Simulation summary

Task: estimate the revTPSS result for B1 HfN.
Answer: volume 11.5 Å³/atom
As measured, it has a volume of 11.53 Å³/atom (diffraction).

Q: What does DFT-HSE06 give for CaMgZn4As4 (P2/m)?
A: The computed band gap is 0.76 eV.

Task: estimate the PET-MAD-S 1.6 (machine-learned potential) result for ordered Hg0.5Zn0.5S (P63mc, hexagonal).
Answer: bulk modulus 63 GPa

Q: What does DFT-HSE06 give for Ga4PAs2Sb (Pm) (-3.6% biaxial strain in the (001) plane) (remark: doubtful: the step to a band edge, which was taken from another method's bands, may not hold here)?
A: The computed band gap is 0.57 eV.